CsRbHCl (space group R3m) / HSE / frequency of the lowest Γ-point optical mode (negative values denote imaginary frequencies): 47.36 cm^-1
ScInN2 (space group R-3m) / GGA-PBEsol / unit cell dimension a: 3.237 Å / cell parameter along the c axis: 31.41 Å / ρ$_{calc}$: 6.564 g cm⁻³ / mean distance to the closest neighbouring atom: 2.268 Å
In$_{5}$Al$_{3}$As$_{4}$Sb$_{4}$ (space group R3m) / r²SCAN / unit cell dimension a: 4.373 Å / cell parameter along the c axis: 85.74 Å / ρ$_{calc}$: 5.059 g cm⁻³ / mean distance to the closest neighbouring atom: 2.617 Å
LaEuPo$_{2}$ (space group P4/mmm) / r²SCAN / calculated VBM–CBM gap: 0.0 eV
BaAuIn3 (space group I4mm) / HISS / average DOS within approximately ±0.2 eV of the Fermi level: 0.337 states/eV per atom
KAgCl2 (space group C2/m) / DD-PBE0 / calculated VBM–CBM gap: 7.3 eV
ScSbS$_{2}$F$_{2}$ (space group Pmn2$_{1}$) / HSE06+D3(BJ) / K$_{0}$: 27 GPa
SrO$_{3}$ (space group Aea2), 5 GPa / GGA-PBEsol (remark: without LO-TO splitting) / highest phonon wavenumber at q = 0 (without LO–TO splitting): 930 cm^-1
Ta$_{2}$Mo$_{2}$GeSi (space group P4mm) / r²SCAN / heat of formation: -0.3 eV per atom
CaAlF6 (space group Fm-3m), +0.75% uniaxial strain along [111] / vdW-DF-cx / cell volume per atom: 17 A^3/atom
MgSc$_{2}$Pd$_{3}$ (space group P4/mmm) / GGA-PBEsol / heat of formation: -0.8 eV per atom
CsRbSiH$_{6}$ (space group F$\bar{4}$3m) / LDA / directionally averaged hole effective mass (harmonic mean): 1.371 m_0 / Voigt–Reuss–Hill shear modulus: 10.97 GPa / Hill Young's modulus E$_{H}$: 28.47 GPa / max. Γ phonon freq. (computed cell): 1747 cm^-1 / E$_{mix}$ (ref. Cs$_{2}$SiH$_{6}$ and Rb$_{2}$SiH$_{6}$, both Fm$\bar{3}$m): 5.246 meV per atom / Poisson's ratio (Voigt–Reuss–Hill average): 0.297
Hf$_{2}$Nb$_{3}$V$_{3}$S$_{12}$ (space group P1) / HSE03 / Voigt–Reuss–Hill shear modulus: 37.53 GPa / Hill Young's modulus E$_{H}$: 91.00 GPa / max. Γ phonon freq. (computed cell): 433.0 cm^-1 / E$_{mix}$ (ref. HfNb$_{3}$S$_{6}$ and HfV$_{3}$S$_{6}$, both R$\bar{3}$): 4.074 meV per atom / Poisson's ratio (Voigt–Reuss–Hill average): 0.212 / longitudinal wave speed c$_{L}$ in a polycrystal: 4.634 km/s
Cs$_{2}$Na$_{3}$LiSbAs (space group Pm) / LDA / polycrystalline shear wave velocity: 1.474 km/s / θ$_{D}$ from elastic constants: 154.7 K
Ag$_{2}$GaAl$_{2}$ (space group P$\bar{3}$m1) / SevenNet-l3i5 (machine-learned potential) / heat of formation: 0.0 eV per atom
KAgCdS$_{2}$ (space group P2/c) / GGA-PBEsol / electron effective mass m*: 0.50 m_0
BaMg$_{2}$AsBi (space group P3m1) / TASK / directionally averaged hole effective mass (harmonic mean): 0.293 m_0
Ti$_{2}$Sn (space group P6$_{3}$/mmc) / r2SCAN+SOC / cell volume per atom: 18 A^3/atom; vs observed: volume = 17.81 Å³/atom (diffraction)
Ti2InSi (space group P4/mmm) / r²SCAN (remark: doubtful) / Fermi velocity averaged over the Fermi surface: 3.630 10⁵ m/s
NbTi$_{2}$Ru (space group P4/mmm) / PET-OMat-S (machine-learned potential) / K$_{0}$: 161 GPa
HgBe$_{4}$S$_{5}$ (space group I$\bar{4}$m2), -3% strain along [110], no Poisson relaxation / GAM / direction-averaged optical dielectric constant: 5.719 / directionally averaged long-wavelength refractive index: 2.392
CaLa$_{2}$Ir (space group R$\bar{3}$m) / PET-OMat-S (machine-learned potential) / stiffness matrix element C44: 8.07 GPa / Poisson's ratio (Voigt–Reuss–Hill average): 0.301 / longitudinal wave speed c$_{L}$ in a polycrystal: 2.556 km/s / polycrystalline shear wave velocity: 1.363 km/s / θ$_{D}$ from elastic constants: 135.3 K
ZrNbAlC (space group P$\bar{3}$m1) / GGA-PBEsol / heat of formation: -0.6 eV per atom
Tl$_{4}$SbBi$_{3}$ (space group P$\bar{4}$3m) / LDA / average DOS within approximately ±0.2 eV of the Fermi level: 0.168 states/eV per atom